Simulation summary

A15 V3Sn [Pm-3n], +1% biaxial strain in the (001) plane, other dimensions held by HSE06 hybrid DFT → calculated energy band gap 0.0 eV; vs measured: unstrained V3Sn (Pm-3n): band gap = 0 eV (a metal, no gap)